When P substituting for Te in Y2Se2Te (space group Immm) (1 in 7) is calculated with revM11 (remark: doubtful), the calculated widest gap near the Fermi level is 6.139 eV.
In the lab, CdZn4S5 (alloy, F-43m) shows a band gap of 3.25 eV (film, 190 nm, optical absorption). We ran GW (G0W0@PBEsol) on a neutral sulfur monovacancy (VS) (site 2 of 5) in monoclinic CdZn4S5 (space group #8) (cell size N_atoms = 30) and found that its calculated widest gap near the Fermi level is 2.725 eV and its calculated gap between filled and empty levels is 2.725 eV.
When a nitrogen substitutional on oxygen (NO) (next to 2 Cd and 2 Zn) in orthorhombic CdZn4O5 (space group #44) (1/15 substitution) is calculated with HISS, the calculated widest gap near the Fermi level is 2.635 eV, the calculated gap between filled and empty levels is 2.635 eV, the net spin moment of the cell is 1 μB and the largest spin moment on one atom is 0.679 μB.
When monoclinic LiBa2ReN4 (space group #11) is calculated with WC, the calculated widest gap near the Fermi level is 1.879 eV and the calculated gap between filled and empty levels is 1.879 eV.
We ran B1WC on a sodium substitutional on lithium (NaLi) in orthorhombic LiMnO4 (space group #63) (1/8 substitution) and found that its calculated widest gap near the Fermi level is 2.693 eV and its calculated gap between filled and empty levels is 2.693 eV.
We ran rMS-RPBEl on tetragonal In2AlAsSb2 (space group #119) and found that its calculated widest gap near the Fermi level is 0.263 eV and its calculated gap between filled and empty levels is 0.263 eV.
In the lab, undoped ZnTe (F-43m) shows a band gap of 2.26 eV (298 K). We ran HSE12s on a phosphorus substitutional on zinc (PZn) in ZnTe (1/16 substitution) (remark: doubtful: the cell's symmetry or starting geometry may have kept it from a lower structure) and found that its calculated widest gap near the Fermi level is 0.538 eV.
In experiments on undoped GaN (zincblende, F-43m), the band gap is 3.3 eV (0 K, direct). We ran HSE06 on a nickel substitutional on gallium (NiGa) in zinc-blende GaN (space group #216) (1/16 substitution) and found that its calculated widest gap near the Fermi level is 2.345 eV, its calculated gap between filled and empty levels is 2.345 eV, its net spin moment of the cell is 3 μB and its largest spin moment on one atom is 1.892 μB.